DFT results

| Crystal | Symmetry | Case | experiment | Functional | Remark | Result |
|---|---|---|---|---|---|---|
| trigonal Zn3Hg3S5Te | P3m1, #156 | - | - | Stillinger-Weber (force field) | - | GH 29.29 GPa; polycrystalline Young's modulus (Hill) 79.07 GPa; second-order elastic constant C11 139.4 GPa; second-order elastic constant C12 72.64 GPa; second-order elastic constant C13 61.55 GPa; second-order elastic constant C33 123.7 GPa |
| trigonal Cu3TaTi2 | P3m1, #156 | at 5 GPa | - | PBEsol | - | (V − V0)/V0 -3.337 % |
| stishovite (SiO2) | P42/mnm, #136 | -1.2% uniaxial strain parallel to [110] | unstrained SiO2 (amorphous): static permittivity 3.9 (298 K) | PBEsol | - | static k value 10.3 |
| trigonal AlGa2Sb2As | P3m1, #156 | - | - | PBE | - | GH 30.53 GPa; polycrystalline Young's modulus (Hill) 76.17 GPa; second-order elastic constant C11 94.56 GPa; second-order elastic constant C12 32.25 GPa; second-order elastic constant C13 23.52 GPa; second-order elastic constant C33 105.0 GPa |
| sibirskite (CaHBO3) | - | (001)-plane biaxial strain: -1% | CaHBO3 (P21/c): a = 3.567 Å (X-ray diffraction, on the paper's own axes) | PBE | - | unit-cell parameter a 3.559 Å; unit-cell edge length b 9.502 Å; c 8.302 Å; ρ_calc 2.544 g/cm³; mean nearest-neighbor separation 1.415 Å; shortest Ca nearest-neighbour distance 2.330 Å |
| orthorhombic Ba2OI2 | Ibam, #72 | - | - | MACE-MPA-0+D3(BJ) (machine-learned potential) | - | V/N 35.5 A^3/atom |
| orthorhombic Ti2ZrHfSe8 | C222, #21 | (010)-plane biaxial strain: -1.5% | - | PET-OMat-S+D3(BJ) (machine-learned potential) | - | V/N 22.9 A^3/atom |
| Sb2Te3 | - | sheet | - | HSE06@PBE | - | electron affinity (EA) 3.97 eV |
| orthorhombic Ga3As2Sb | Imm2, #44 | (001)-plane biaxial strain: -1.5% | - | PBEsol | - | strain energy 3.865 meV per atom; average in-plane stress (tensile positive) -1.623 GPa |
| triclinic BiV3Cu2O8 | P-1, #2 | - | - | r²SCAN | - | net magnetization 0.21 μ_B/atom |
| monoclinic TiZr2N3 | C2/m, #12 | -2.4% uniaxial strain parallel to [010] | - | PBE | - | V/N 11.2 A^3/atom |
| B20 CoSi | P213 | +0.5% biaxial strain in the (001) plane | - | GFN1-xTB (tight binding) | - | V/N 11.6 A^3/atom |
| W2Mo2Se3Te5 | P3m1 | -1% uniaxial strain along [0001] | - | optB88-vdW | - | calculated lowest direct band-gap energy E_dir 0.364 eV |
| tetragonal GaIn2AlAs4 | P-42m, #111 | +0.8% uniaxial strain parallel to [001] | - | rSCAN | - | hole effective mass mh* harmonically averaged over directions 0.113 m₀ |
| MgInAlO4 | R3m | -1% uniaxial strain along [1-100] | - | r²SCAN | - | strain energy 0.638 meV per atom; uniaxial stress σ (positive in tension) -1.824 GPa |
| orthorhombic SnGeS3Se | Ima2, #46 | +3% biaxial strain parallel to (001), zero out-of-plane strain | - | PW91 | doubtful: the gap is so narrow that the bands may be crossed or inverted | calculated lowest direct band-gap energy E_dir 0.234 eV |